According to r²SCAN, AlMo5 [Cmmm, No. 65] has a V/N of 15.5 A^3/atom.
According to GGA-PBEsol, beryllia [P63/m, No. 176] has a V/N of 8.2 A^3/atom. Experiment gives BeO (P63mc) a volume of 6.90 Å³/atom (diffraction).
According to SOGGA11, Hf3SiO8 [P-43m, No. 215] has a V/N of 10.4 A^3/atom.
According to r²SCAN+SOC, TiNb2Ga [P4/mmm, No. 123] has a V/N of 16.8 A^3/atom.
At the MACE-MPA-0 (machine-learned potential) level, Ru3Al [Fm-3m, No. 225] shows a V/N of 13.9 A^3/atom.
At the r²SCAN level, vacancy-ordered double perovskite cesium zirconium bromide shows a V/N of 36.9 A^3/atom.
At the GGA-PBEsol level, Zr2AuCu [P4/mmm] shows a V/N of 18.1 A^3/atom.
According to HISS, Zr2Se [P63/mmc, No. 194] has a V/N of 21.5 A^3/atom. In experiments on Zr2Se (Pnnm), the volume is 19.98 Å³/atom (diffraction).
According to r²SCAN, Ni3Pb [Pm-3m, No. 221] has a V/N of 13.3 A^3/atom.
At the HSE level, magnesium peroxide [Pa-3, No. 205] (-3% uniaxial strain parallel to [001]) shows a V/N of 9.3 A^3/atom.
According to PET-OMat-S (machine-learned potential), CsKLiP [R3m, No. 160] has a V/N of 38.5 A^3/atom.
According to WC, CaAgZn2 [R3m, No. 160] has a V/N of 20.5 A^3/atom.
According to r²SCAN+rVV10, SnSb2Te4 [R-3m, No. 166] (-1.5% uniaxial strain parallel to [1-100]) has a V/N of 32.5 A^3/atom. In the lab, unstrained SnSb2Te4 (R-3m) shows a volume of 31.94 Å³/atom (diffraction).
At the DFT-LDA level, RbKO [F-43m, No. 216] shows a V/N of 21.6 A^3/atom.
According to GGA-PBEsol, isoferroplatinum (Pt3Fe) has a V/N of 14.4 A^3/atom. In experiments on it, the volume is 14.42 Å³/atom (diffraction).
According to SCAN+rVV10, oxygen [Cmcm, No. 63] has a V/N of 10.9 A^3/atom.